Relaxed structures from a DFT study of interstitial Co in BaTiO3 (R3m)

They can include metastable forms and reference structures, such as a clean host or a free molecule. Learned potentials proposed many of the starting structures, and made any amorphous part.

A periodic cell (Ba26CoO78Ti26, charge +2, atomic moments summing to 1 μB), relaxed in r2SCAN:
131
Lattice="-2.8399 11.4772 -4.6628 -8.5196 -1.6396 -9.3255 -5.6797 6.5584 9.3255" pbc="T T T"
O -9.908 4.126 -11.56
O -9.986 9.041 -11.532
Ti -11.353 9.822 -10.501
Ba -8.514 8.195 -9.297
O -14.167 13.031 -9.266
O -8.516 3.298 -9.237
O -9.959 5.762 -9.233
O -11.355 8.171 -9.202
O -12.788 10.631 -9.19
O -9.907 10.663 -9.203
O -7.107 10.657 -9.222
Ti -8.517 1.702 -8.216
Ti -11.35 6.548 -8.237
Ti -8.493 11.469 -8.236
Ba -8.506 4.939 -6.985
Ba -11.338 9.814 -6.967
Ba -5.659 9.841 -6.956
O -9.95 2.498 -6.905
O -7.078 2.494 -6.898
O -11.36 4.897 -6.906
O -5.658 4.898 -6.9
O -12.803 7.381 -6.875
O -9.903 7.383 -6.882
O -7.1 7.39 -6.891
O -8.496 9.804 -6.884
O -12.698 12.271 -6.887
O -9.921 12.287 -6.88
O -8.545 -0.012 -6.837
Ti -11.348 3.286 -5.947
Ti -5.662 3.284 -5.915
Ti -8.498 8.194 -5.908
Ti -11.277 13.069 -5.892
Ba -8.471 1.616 -4.676
Ba -5.654 6.563 -4.661
Ba -14.168 11.463 -4.657
O -5.668 1.606 -4.567
O -9.852 4.117 -4.607
O -7.077 4.122 -4.571
O -4.211 4.128 -4.573
Ba -11.331 6.544 -4.647
O -8.49 6.535 -4.559
O -12.755 9.025 -4.553
O -11.343 11.448 -4.554
Ba -8.506 11.462 -4.639
O -9.919 13.933 -4.554
O -15.609 14.005 -4.583
O -12.812 13.956 -4.553
O -9.966 9.021 -4.546
O -7.092 9.015 -4.55
O -4.308 9.063 -4.528
O -5.752 11.467 -4.527
Ba -3.187 11.677 -4.377
Ti -8.442 4.937 -3.593
Ti -2.824 4.888 -3.564
Ti -11.35 9.826 -3.575
Ti -5.723 9.797 -3.538
Ti -14.115 14.698 -3.465
Ba -11.039 3.096 -2.579
Ba -5.67 3.28 -2.333
Ba -14.196 8.177 -2.3
Ba -8.515 8.193 -2.314
Ba -2.849 8.217 -2.314
O -14.206 13.123 -2.265
Ba -11.33 13.098 -2.308
Ba -5.72 13.132 -2.284
O -12.779 15.58 -2.254
O -4.241 0.844 -2.239
O -8.456 3.223 -2.236
O -2.85 3.285 -2.249
O -9.965 5.732 -2.226
O -7.076 5.747 -2.24
O -4.285 5.767 -2.239
O -11.384 8.129 -2.223
O -5.698 8.173 -2.226
O -7.145 10.649 -2.207
O -12.808 10.679 -2.226
O -9.928 10.652 -2.215
O -4.263 10.678 -2.173
O -8.518 13.081 -2.219
O -12.771 5.641 -2.138
Ti -2.879 1.658 -1.25
Ti -5.669 6.548 -1.242
Ti -11.279 6.573 -1.199
Ti -14.201 11.445 -1.233
Ti -8.53 11.464 -1.236
Co -12.727 4.074 -1.033
Ba -8.501 4.897 0.003
Ba -2.848 4.93 -0.002
Ba -11.353 9.837 0.013
Ba -5.682 9.812 0.016
Ba -8.497 14.742 0.019
O -4.299 2.486 0.093
O -1.438 2.543 0.132
O -11.41 4.885 0.085
O -5.69 4.892 0.095
O -9.946 7.35 0.097
O -12.846 7.406 0.13
O -7.14 7.376 0.11
O -4.24 7.393 0.099
O -8.533 9.781 0.119
O -12.747 12.325 0.089
O -9.952 12.309 0.11
O -7.068 12.279 0.113
O -11.354 14.734 0.095
Ti -5.675 3.279 1.085
Ti -8.505 8.189 1.109
Ti -5.662 13.044 1.09
Ti -11.363 13.115 1.076
Ba -11.38 6.551 2.348
Ba -5.675 6.552 2.337
Ba -8.514 11.453 2.338
O -7.128 4.108 2.442
O -4.236 4.116 2.421
O -8.52 6.513 2.449
O -9.961 9.015 2.431
O -7.075 9.011 2.447
O -5.679 11.439 2.44
O -9.877 13.996 2.43
O -7.095 13.957 2.436
O -8.425 16.438 2.525
Ti -8.502 4.912 3.437
Ti -5.66 9.825 3.428
Ti -8.489 14.669 3.462
Ba -8.509 8.185 4.673
O -8.495 13.135 4.748
O -7.052 5.727 4.795
O -4.25 5.735 4.776
O -5.651 8.158 4.806
O -7.118 10.674 4.774
Ti -5.65 6.54 5.75
O -7.147 7.41 7.141

A periodic cell (Ba26CoO78Ti26, charge +4, atomic moments summing to 2.8 μB), relaxed in r2SCAN with forces of up to 0.10 eV/Å left:
131
Lattice="-2.8399 11.4772 -4.6628 -8.5196 -1.6396 -9.3255 -5.6797 6.5584 9.3255" pbc="T T T"
O -9.968 9.023 -11.557
O -9.919 4.057 -11.548
Ti -11.348 9.729 -10.532
O -11.371 8.198 -9.269
Ba -8.526 8.164 -9.296
O -9.984 5.747 -9.196
O -12.811 10.674 -9.246
O -9.909 10.668 -9.239
O -7.141 10.669 -9.232
O -8.372 3.367 -9.097
Ti -8.539 1.446 -8.165
Ti -11.418 6.534 -8.247
Ti -8.523 11.377 -8.207
Co -7.101 4.083 -8.072
O -7.121 2.646 -7.029
O -5.871 4.829 -7.03
Ba -11.379 9.833 -7.004
Ba -5.664 9.84 -6.981
O -8.489 0.04 -6.925
O -9.979 2.496 -6.889
O -11.464 4.895 -6.886
O -7.166 7.384 -6.89
O -9.958 7.483 -6.877
O -8.512 9.857 -6.928
O -12.761 12.304 -6.914
O -9.964 12.308 -6.914
Ba -8.942 5.146 -6.636
Ti -11.42 3.208 -5.878
Ti -8.518 8.243 -5.884
Ti -11.343 13.09 -5.921
Ti -5.547 3.182 -5.675
Ba -14.18 11.457 -4.689
Ba -8.508 11.488 -4.661
Ba -8.544 1.636 -4.638
O -5.717 1.646 -4.633
O -7.14 4.107 -4.576
O -4.289 4.102 -4.625
Ba -11.411 6.565 -4.621
Ba -5.702 6.555 -4.635
O -12.761 9.023 -4.584
O -9.951 9.049 -4.596
O -7.086 9.039 -4.588
O -4.29 9.001 -4.574
O -11.37 11.442 -4.586
O -5.661 11.443 -4.583
O -15.621 13.898 -4.573
O -12.818 13.931 -4.553
O -9.912 13.925 -4.56
O -9.943 4.102 -4.494
O -8.541 6.55 -4.504
Ti -11.339 9.832 -3.635
Ti -5.672 9.833 -3.602
Ti -14.154 14.758 -3.572
Ti -8.515 4.887 -3.499
Ti -2.784 4.916 -3.54
Ba -8.468 8.163 -2.356
O -4.234 0.84 -2.266
Ba -11.355 3.24 -2.33
O -2.843 3.246 -2.257
Ba -5.676 3.263 -2.287
O -11.336 8.082 -2.3
O -5.676 8.144 -2.25
Ba -14.169 8.152 -2.33
Ba -2.855 8.175 -2.334
O -9.853 10.674 -2.304
O -7.083 10.67 -2.254
O -4.213 10.681 -2.252
Ba -11.325 13.089 -2.333
Ba -5.672 13.094 -2.335
O -8.509 3.242 -2.225
O -12.751 5.698 -2.228
O -9.948 5.694 -2.206
O -7.072 5.723 -2.228
O -4.275 5.723 -2.237
O -12.802 10.648 -2.21
O -14.183 13.064 -2.199
O -8.496 13.084 -2.233
O -12.777 15.567 -2.243
Ti -2.854 1.625 -1.277
Ti -11.342 6.471 -1.262
Ti -5.665 6.53 -1.259
Ti -14.212 11.469 -1.3
Ti -8.44 11.488 -1.277
Ba -10.979 9.603 -0.288
Ba -8.493 4.884 0.015
Ba -2.848 4.902 0.034
Ba -5.682 9.822 -0.015
Ba -8.502 14.742 0.012
O -4.268 2.459 0.09
O -1.375 2.514 0.072
O -11.372 4.863 0.099
O -5.656 4.869 0.101
O -9.851 7.321 0.105
O -7.078 7.348 0.105
O -12.795 7.408 0.101
O -4.238 7.395 0.075
O -8.442 9.761 0.095
O -9.999 12.28 0.104
O -7.084 12.295 0.081
O -11.405 14.683 0.083
O -5.697 14.721 0.084
O -12.801 12.1 0.224
Ti -5.665 3.256 1.074
Ti -8.426 8.131 1.091
Ti -5.668 13.085 1.076
Ti -11.218 13.211 1.166
Ba -11.325 6.526 2.332
Ba -5.671 6.526 2.347
Ba -8.488 11.438 2.326
O -7.136 4.087 2.439
O -4.253 4.078 2.433
O -8.513 6.514 2.437
O -10.014 9.046 2.436
O -7.081 8.999 2.439
O -4.298 9.031 2.402
O -5.698 11.437 2.413
O -9.977 13.862 2.412
O -7.151 13.919 2.434
O -8.538 16.312 2.44
Ti -8.504 4.901 3.403
Ti -5.67 9.821 3.401
Ti -8.439 14.771 3.479
Ba -8.476 8.154 4.678
Ba -8.516 17.989 4.655
O -7.09 5.716 4.765
O -4.301 5.713 4.771
O -5.675 8.147 4.766
O -7.14 10.654 4.766
O -8.526 13.046 4.775
Ti -5.686 6.533 5.743
O -7.117 7.378 7.089

A periodic cell (Ba26CoO78Ti26, charge -1), relaxed in r2SCAN:
131
Lattice="-2.8399 11.4772 -4.6628 -8.5196 -1.6396 -9.3255 -5.6797 6.5584 9.3255" pbc="T T T"
O -9.909 4.124 -11.536
O -9.956 9.043 -11.526
Ti -11.276 9.912 -10.442
Ba -8.521 8.197 -9.301
O -7.155 10.689 -9.256
O -8.507 3.279 -9.203
O -9.955 5.749 -9.217
O -11.351 8.18 -9.195
O -12.786 10.68 -9.185
O -9.944 10.68 -9.217
O -14.199 13.099 -9.214
Ti -8.526 1.646 -8.205
Ti -11.317 6.583 -8.177
Ti -8.497 11.515 -8.175
Ba -5.67 9.84 -7.271
Ba -8.524 4.926 -6.96
O -8.519 -0.005 -6.87
O -9.959 2.477 -6.877
O -7.078 2.491 -6.871
O -11.355 4.883 -6.869
O -5.684 4.913 -6.88
O -9.981 7.346 -6.917
O -12.813 7.392 -6.851
O -7.11 7.378 -6.942
Ba -11.361 9.841 -6.944
O -8.536 9.817 -6.929
O -12.737 12.315 -6.863
O -9.948 12.303 -6.868
Ti -11.357 3.296 -5.863
Ti -5.68 3.292 -5.87
Ti -8.504 8.222 -5.874
Ti -11.363 13.118 -5.872
Co -5.706 9.857 -4.721
Ba -8.531 1.657 -4.62
O -4.255 4.118 -4.554
O -8.56 6.486 -4.56
Ba -11.36 6.559 -4.635
Ba -5.673 6.597 -4.609
O -7.311 8.889 -4.613
O -4.076 8.908 -4.62
O -10.024 9.02 -4.561
Ba -14.211 11.479 -4.63
Ba -8.496 11.458 -4.62
Ba -2.877 11.457 -4.616
O -5.685 11.729 -4.606
O -15.546 13.948 -4.563
O -5.705 1.624 -4.547
O -9.927 4.089 -4.536
O -7.12 4.117 -4.541
O -12.786 9.035 -4.524
O -11.358 11.452 -4.532
O -12.781 13.956 -4.541
O -9.908 13.95 -4.536
Ti -8.516 4.92 -3.554
Ti -14.207 14.755 -3.554
Ti -2.843 4.884 -3.521
Ti -11.365 9.84 -3.541
Ti -5.685 9.843 -2.804
O -4.263 0.83 -2.274
Ba -11.369 3.272 -2.297
Ba -5.675 3.275 -2.302
O -2.845 3.33 -2.256
Ba -14.213 8.199 -2.287
Ba -8.574 8.165 -2.282
Ba -2.795 8.169 -2.278
Ba -11.382 13.119 -2.304
Ba -5.675 13.178 -2.265
O -8.515 3.245 -2.204
O -12.772 5.748 -2.205
O -7.086 5.747 -2.2
O -9.978 5.75 -2.205
O -4.291 5.757 -2.205
O -11.37 8.168 -2.201
O -12.805 10.672 -2.208
O -9.927 10.673 -2.201
O -14.195 13.102 -2.21
O -8.534 13.11 -2.21
O -12.754 15.6 -2.237
O -5.691 8.126 -2.107
O -7.179 10.699 -2.11
O -4.195 10.707 -2.115
Ti -2.83 1.622 -1.206
Ti -11.381 6.548 -1.204
Ti -14.191 11.469 -1.203
Ti -5.665 6.455 -1.117
Ti -8.623 11.529 -1.117
Ba -8.535 4.914 0.013
Ba -2.829 4.929 0.039
Ba -11.38 9.827 0.043
Ba -8.514 14.772 0.041
O -4.307 2.535 0.097
O -1.383 2.533 0.097
O -11.369 4.904 0.118
O -5.697 4.925 0.121
O -12.807 7.39 0.124
O -9.927 7.398 0.125
O -7.142 7.396 0.144
O -4.245 7.376 0.141
O -8.541 9.824 0.144
O -12.747 12.302 0.108
O -9.955 12.289 0.104
O -7.09 12.318 0.129
O -11.357 14.708 0.061
Ba -5.668 9.846 0.249
Ti -5.679 3.244 1.136
Ti -8.524 8.203 1.123
Ti -11.397 13.127 1.153
Ti -5.721 13.146 1.151
O -7.127 4.126 2.421
O -8.531 6.545 2.432
Ba -11.362 6.575 2.36
Ba -5.666 6.569 2.382
Ba -8.521 11.493 2.398
O -9.92 13.937 2.386
O -7.05 13.92 2.408
O -8.512 16.384 2.394
O -4.243 4.114 2.456
O -9.974 9.038 2.463
O -7.086 9.032 2.474
O -5.674 11.443 2.472
Ti -8.519 4.926 3.38
Ti -5.682 9.842 3.518
Ti -8.555 14.759 3.469
O -7.058 5.771 4.724
Ba -8.518 8.213 4.69
O -4.267 5.764 4.774
O -5.661 8.183 4.787
O -7.113 10.648 4.78
O -8.484 13.059 4.762
Ti -5.671 6.559 5.795
O -7.118 7.396 7.059

A periodic cell (Ba26CoO78Ti26, atomic moments summing to 1 μB), relaxed in r2SCAN:
131
Lattice="-2.8399 11.4772 -4.6628 -8.5196 -1.6396 -9.3255 -5.6797 6.5584 9.3255" pbc="T T T"
O -9.943 4.088 -11.552
O -9.981 9.041 -11.57
Ti -11.364 9.839 -10.569
Ba -8.556 8.206 -9.297
O -9.913 10.676 -9.253
O -8.542 3.253 -9.226
O -9.986 5.728 -9.213
O -11.359 8.166 -9.223
O -12.794 10.67 -9.228
O -7.113 10.694 -9.247
O -14.196 13.089 -9.223
Ti -8.511 11.481 -8.284
Ti -8.522 1.631 -8.235
Ti -11.374 6.543 -8.229
Ba -8.527 4.896 -6.981
O -8.5 9.745 -6.972
Ba -11.344 9.831 -6.985
Ba -5.645 9.819 -7.004
O -8.529 -0.024 -6.906
O -9.966 2.464 -6.895
O -7.081 2.477 -6.901
O -11.362 4.889 -6.884
O -5.671 4.891 -6.889
O -12.791 7.391 -6.897
O -9.91 7.36 -6.898
O -7.112 7.351 -6.876
O -12.73 12.301 -6.872
O -9.935 12.298 -6.904
Ti -11.365 3.266 -5.904
Ti -5.675 3.271 -5.907
Ti -8.513 8.132 -5.911
Ti -11.325 13.092 -5.892
Ba -8.229 11.307 -4.927
Ba -8.524 1.636 -4.656
Ba -11.354 6.555 -4.657
O -5.684 1.618 -4.589
O -9.908 4.102 -4.55
O -7.118 4.105 -4.558
O -4.23 4.102 -4.562
O -8.518 6.524 -4.566
Ba -5.666 6.543 -4.643
O -9.937 9.03 -4.591
O -7.024 8.985 -4.577
O -4.252 9.008 -4.556
O -12.731 9.053 -4.572
O -5.613 11.426 -4.585
Ba -14.179 11.481 -4.641
O -15.616 13.959 -4.579
O -11.314 11.495 -4.524
O -9.937 13.885 -4.52
O -12.839 13.971 -4.533
Ti -8.51 4.902 -3.566
Ti -2.828 4.916 -3.578
Ti -11.307 9.834 -3.56
Ti -5.641 9.807 -3.551
Ti -14.251 14.78 -3.59
Co -9.78 12.219 -3.21
O -4.171 0.855 -2.308
Ba -11.348 3.267 -2.327
Ba -5.664 3.268 -2.319
Ba -14.167 8.207 -2.342
Ba -8.498 8.194 -2.333
Ba -2.845 8.185 -2.317
O -7.11 10.664 -2.261
Ba -5.674 13.099 -2.337
O -8.496 3.244 -2.209
O -2.811 3.261 -2.241
O -12.747 5.745 -2.245
O -9.954 5.744 -2.23
O -7.08 5.743 -2.233
O -4.287 5.739 -2.23
O -11.361 8.16 -2.25
O -5.67 8.16 -2.228
O -9.956 10.559 -2.208
O -12.836 10.695 -2.213
O -4.236 10.66 -2.23
O -14.3 13.088 -2.211
O -8.429 13.186 -2.198
O -12.803 15.674 -2.215
Ba -11.705 13.308 -2.091
Ti -2.783 1.663 -1.264
Ti -11.346 6.553 -1.253
Ti -5.684 6.528 -1.231
Ti -14.253 11.437 -1.22
Ti -8.516 11.471 -1.237
Ba -8.518 4.901 0.023
Ba -2.862 4.906 0.016
Ba -11.373 9.844 0.007
Ba -5.682 9.833 0.003
Ba -8.532 14.762 0.016
O -4.279 2.455 0.072
O -1.399 2.472 0.086
O -11.383 4.907 0.085
O -5.696 4.87 0.092
O -12.812 7.401 0.091
O -9.917 7.389 0.089
O -7.124 7.385 0.093
O -4.247 7.381 0.106
O -8.516 9.809 0.092
O -12.786 12.31 0.148
O -9.979 12.316 0.091
O -7.066 12.307 0.103
O -11.383 14.746 0.149
Ti -5.663 3.229 1.114
Ti -8.517 8.201 1.076
Ti -11.357 13.102 1.135
Ti -5.682 13.106 1.087
Ba -11.365 6.57 2.316
Ba -5.678 6.551 2.332
Ba -8.51 11.475 2.334
O -7.159 4.123 2.446
O -4.234 4.123 2.421
O -8.51 6.567 2.426
O -9.963 9.036 2.421
O -7.06 9.043 2.423
O -5.666 11.457 2.429
O -9.912 13.939 2.438
O -7.111 13.945 2.434
O -8.52 16.362 2.424
Ti -8.519 4.979 3.43
Ti -5.665 9.845 3.416
Ti -8.509 14.754 3.425
Ba -8.503 8.218 4.658
O -4.278 5.745 4.76
O -7.077 5.768 4.759
O -5.661 8.175 4.753
O -7.109 10.673 4.756
O -8.505 13.084 4.762
Ti -5.66 6.568 5.747
O -7.082 7.405 7.078
Ba -5.681 6.56 9.318

A periodic cell (Ba12CoO36Ti12, charge +2, atomic moments summing to 1 μB), relaxed in r2SCAN:
61
Lattice="-5.6797 6.5584 -4.6628 2.8399 8.198 4.6628 5.6797 6.5584 -4.6628" pbc="T T T"
O -2.726 9.784 -6.956
O -1.407 12.309 -6.97
O 1.43 17.198 -6.964
O 1.361 12.322 -6.891
O 2.982 9.892 -6.809
Ti -0.053 13.072 -5.937
Ba -2.839 11.413 -4.703
Ba 0.043 16.353 -4.707
O -2.774 6.506 -4.569
O 2.9 6.561 -4.633
O -4.281 9.01 -4.601
O -1.416 8.978 -4.58
O 1.362 9.045 -4.564
O 4.282 9.056 -4.648
O -0.104 11.445 -4.597
O -1.45 13.901 -4.635
O 1.408 14.027 -4.571
O 4.214 13.957 -4.568
O 2.847 16.401 -4.596
O 1.457 18.875 -4.622
Ba 2.465 11.677 -4.404
Ti -0.039 9.767 -3.583
Ti 2.865 14.798 -3.594
Ti 5.756 9.728 -3.515
Ba 2.837 8.208 -2.374
Ba 5.671 13.064 -2.371
O 1.403 5.732 -2.284
Ba -2.826 8.128 -2.314
O -0.025 8.129 -2.265
O 5.651 8.189 -2.319
O -1.454 10.63 -2.254
O 4.222 10.662 -2.284
O -2.82 13.06 -2.287
Ba -0.015 13.099 -2.322
O -1.299 15.506 -2.27
O 4.333 15.622 -2.267
Ba 2.91 18.027 -2.328
O -1.409 5.642 -2.178
O 1.415 10.656 -2.217
O 2.841 13.09 -2.215
O 1.474 15.576 -2.231
Ti 0.083 6.546 -1.257
Ti -2.814 11.431 -1.274
Ti 2.859 11.443 -1.263
Ti 0.116 16.324 -1.244
Ti 5.748 16.26 -1.23
Co -1.358 4.063 -1.083
O -0.078 4.846 -0.005
O 1.43 7.311 0.045
O 2.866 9.714 0.018
Ba 0.034 9.807 -0.009
O 4.383 12.308 0.019
Ba -2.767 14.72 -0.043
Ba 2.901 14.704 -0.004
O -1.338 12.277 0.09
O 1.453 12.273 0.108
Ti 2.862 8.091 1.043
Ti 0.065 13.074 1.057
Ti 5.787 13.073 1.05
Ba 3.22 11.239 2.05
O 1.432 9.006 2.373

A periodic cell (Ba12CoO36Ti12, charge +5), relaxed in HSE06:
61
Lattice="-5.6797 6.5584 -4.6628 2.8399 8.198 4.6628 5.6797 6.5584 -4.6628" pbc="T T T"
O 2.836 9.85 -6.9
O -1.303 12.335 -6.916
O 1.416 12.355 -6.916
O 0.02 14.804 -6.918
Ti 0.098 13.05 -5.946
Ba -2.458 11.26 -4.926
Ba 2.857 11.482 -4.654
O -2.851 6.515 -4.578
Ba -0.027 6.577 -4.647
O -1.332 8.974 -4.586
O 4.286 9.084 -4.57
O 0.087 11.441 -4.594
O 1.412 13.982 -4.605
O 2.774 16.412 -4.64
O 2.821 6.521 -4.466
O 1.438 9.046 -4.525
O 4.184 13.979 -4.535
Ti 0.113 9.793 -3.601
Ti 2.744 14.672 -3.604
Ti 5.636 9.642 -3.507
Ba -2.805 8.207 -2.369
Ba -0.012 13.082 -2.355
Ba 0.024 3.306 -2.313
Ba 2.86 8.151 -2.301
O 2.705 13.122 -2.261
O 1.355 15.568 -2.272
Ba 2.883 18.009 -2.336
O -1.392 5.755 -2.238
O 0.026 8.188 -2.202
O -1.557 10.728 -2.233
O 1.404 10.654 -2.222
O 4.176 10.735 -2.211
O -1.454 15.55 -2.242
O 4.249 15.712 -2.195
O 0.017 17.917 -2.25
O 1.384 5.762 -2.111
Ba 5.217 13.388 -1.988
Ti -0.046 6.592 -1.315
Ti 2.754 11.422 -1.271
Ti 0.085 16.347 -1.273
Ti 5.681 16.492 -1.289
Ti -2.708 11.39 -0.997
Ba -0.004 9.816 0.042
Ba 5.655 9.883 -0.002
O -1.454 12.308 0.041
Ba 8.486 14.737 0.007
O 1.361 2.549 0.135
O 4.122 7.41 0.146
O 2.78 9.816 0.089
O 1.348 12.316 0.101
O 7.046 12.323 0.057
O 4.263 12.34 0.184
O 0.155 5.057 0.27
O 1.384 7.188 0.287
Ti 0.065 13.147 1.058
Ti 5.685 13.112 1.081
Ti 2.966 8.356 1.175
Co 1.397 5.754 1.267
O 1.379 4.343 2.277
O 2.602 6.465 2.287
O 1.354 9.036 2.434

A periodic cell (Ba12CoO36Ti12, charge +5, net moment 4 μB), relaxed in HSE06 with forces of up to 0.19 eV/Å left:
61
Lattice="-5.6797 6.5584 -4.6628 2.8399 8.198 4.6628 5.6797 6.5584 -4.6628" pbc="T T T"
O 2.859 9.784 -6.878
O 1.423 12.327 -6.902
O -1.301 12.364 -6.93
O 0.069 14.806 -6.938
Ti 0.1 13.096 -5.957
Ti 2.664 8.311 -5.8
Ba -2.463 11.278 -4.96
O 2.76 16.43 -4.656
Ba 2.835 21.279 -4.658
O -2.842 6.49 -4.556
Ba -0.067 6.575 -4.633
O 2.852 6.59 -4.57
O -1.329 8.995 -4.566
O 4.317 9.107 -4.55
O 0.074 11.422 -4.567
Ba 2.876 11.496 -4.629
O 1.386 13.981 -4.608
O 1.445 9.047 -4.518
O 4.129 14.009 -4.492
Ti 5.708 9.644 -3.561
Ti 0.055 9.85 -3.56
Ti 2.703 14.698 -3.609
Ba -2.781 8.192 -2.355
Ba 2.854 18.038 -2.363
Ba 0.03 3.302 -2.311
Ba 2.88 8.19 -2.307
Ba -0.011 13.092 -2.335
O -1.439 15.524 -2.26
O 1.347 15.587 -2.258
O 0.009 17.933 -2.261
O -1.38 5.727 -2.221
O 1.415 5.774 -2.186
O 0.032 8.156 -2.18
O 1.367 10.638 -2.206
O -1.49 10.685 -2.235
O 4.123 10.742 -2.158
O 2.664 13.112 -2.235
O 4.211 15.711 -2.16
Ba 5.156 13.358 -2.026
Ti 0.03 6.556 -1.322
Ti 2.719 11.425 -1.256
Ti 0.047 16.364 -1.284
Ti -2.683 11.385 -1.043
Ba 5.66 9.924 -0.035
O -1.461 12.289 0.028
O 1.394 2.487 0.079
O 4.218 7.41 0.074
Ba -0.028 9.785 0.059
O 2.744 9.778 0.137
O 1.343 12.291 0.132
O 7.022 12.353 0.077
O 4.258 12.37 0.181
O 0.156 5.038 0.26
O 1.394 7.199 0.255
Ti 5.688 13.129 1.044
Ti 3.047 8.266 1.106
Ti 0.08 13.144 1.092
Co 1.415 5.756 1.275
O 1.396 4.322 2.284
O 2.637 6.509 2.3
O 1.354 9.048 2.443

A periodic cell (Ba12CoO36Ti12, charge +4, net moment 3 μB), relaxed in HSE06:
61
Lattice="-5.6797 6.5584 -4.6628 2.8399 8.198 4.6628 5.6797 6.5584 -4.6628" pbc="T T T"
O -2.842 9.72 -6.905
O 2.816 9.869 -6.895
O -1.308 12.35 -6.911
O 1.414 12.361 -6.909
O 0.036 14.815 -6.928
Ti 0.096 13.077 -5.941
Ba -2.458 11.263 -4.931
O -2.851 6.508 -4.571
Ba -0.033 6.584 -4.643
O -1.34 8.98 -4.577
O 4.297 9.104 -4.566
O 0.079 11.446 -4.588
Ba 2.871 11.49 -4.643
O 1.401 13.989 -4.603
O 2.763 16.425 -4.645
O 2.814 6.537 -4.483
O 1.431 9.056 -4.512
O 4.15 13.998 -4.519
Ti 0.112 9.805 -3.58
Ti 2.741 14.688 -3.601
Ti 5.689 9.647 -3.542
Ba -2.79 8.198 -2.361
Ba 0.019 3.288 -2.323
Ba 2.873 8.164 -2.313
Ba -0.011 13.082 -2.35
O -1.458 15.528 -2.253
O 1.344 15.576 -2.262
Ba 2.876 18.016 -2.343
O -1.381 5.746 -2.226
O 1.396 5.756 -2.154
O 0.038 8.171 -2.192
O -1.513 10.698 -2.216
O 1.389 10.655 -2.215
O 4.145 10.738 -2.189
O 2.694 13.128 -2.25
O 4.232 15.717 -2.192
Ba 5.211 13.395 -2
Ti 0.006 6.56 -1.316
Ti 2.76 11.422 -1.259
Ti 0.061 16.344 -1.266
Ti 5.685 16.492 -1.283
Ti -2.692 11.38 -1.039
Ba 5.659 9.906 -0.019
O -1.461 12.307 0.035
Ba 8.473 14.724 -0.012
O 1.371 2.493 0.102
O 4.173 7.427 0.113
Ba 0.002 9.79 0.054
O 2.772 9.796 0.093
O 1.338 12.31 0.117
O 7.025 12.335 0.093
O 4.244 12.34 0.168
O 0.142 5.04 0.264
O 1.377 7.199 0.272
Ti 2.988 8.307 1.14
Ti 0.058 13.136 1.073
Ti 5.678 13.119 1.071
Co 1.403 5.749 1.275
O 1.388 4.315 2.289
O 2.631 6.477 2.296
O 1.332 9.072 2.458

A periodic cell (Ba12CoO36Ti12, charge +3, net moment 2 μB), relaxed in HSE06:
61
Lattice="-5.6797 6.5584 -4.6628 2.8399 8.198 4.6628 5.6797 6.5584 -4.6628" pbc="T T T"
Ba 0.071 9.845 -6.995
O -2.737 9.79 -6.942
O 1.319 12.357 -6.867
O 2.979 9.918 -6.788
Ti -0.081 13.062 -5.965
O 4.265 9.168 -4.708
Ba -2.832 11.425 -4.71
Ba 0.05 16.368 -4.713
O 2.904 6.596 -4.628
O -1.432 9 -4.567
O -0.125 11.473 -4.595
O 2.829 16.42 -4.584
O 1.439 18.906 -4.607
O -2.773 6.507 -4.548
O 1.317 9.084 -4.536
O 4.183 13.991 -4.547
O 1.406 14.066 -4.545
Ba 2.399 11.736 -4.376
Ti -0.056 9.772 -3.607
Ti 2.865 14.839 -3.628
Ti 5.837 9.737 -3.458
Ba 2.84 8.255 -2.395
Ba 5.651 13.066 -2.386
O 1.377 5.771 -2.263
O 4.258 5.778 -2.299
Ba -2.814 8.123 -2.305
O -0.046 8.132 -2.258
O 5.623 8.217 -2.336
O 4.193 10.688 -2.252
O 7.08 10.652 -2.321
O -2.826 13.051 -2.27
Ba -0.016 13.129 -2.331
O -1.307 15.527 -2.263
O 4.329 15.652 -2.256
O -1.483 10.652 -2.234
O 1.416 10.686 -2.199
O 2.83 13.086 -2.187
O 1.462 15.6 -2.202
O -1.429 5.583 -2.116
Ti -2.771 11.474 -1.282
Ti 2.854 11.467 -1.288
Ti 5.748 16.227 -1.256
Ti 0.137 16.345 -1.268
Ti 0.15 6.597 -1.243
Co -1.404 4.088 -1.086
Ba -2.758 14.737 -0.055
O -0.135 4.836 -0.035
O 1.41 7.312 0.05
O 4.203 7.365 0.043
Ba 0.033 9.821 -0.021
Ba 2.903 14.718 -0.012
O 1.375 2.469 0.089
O 2.853 9.708 0.058
O -1.35 12.29 0.083
O 1.433 12.291 0.134
O 4.391 12.337 0.053
Ti 2.891 8.119 1.022
Ti 0.066 13.081 1.014
Ti 5.799 13.083 1.017
Ba 3.252 11.241 2.032
O 1.407 9.017 2.39
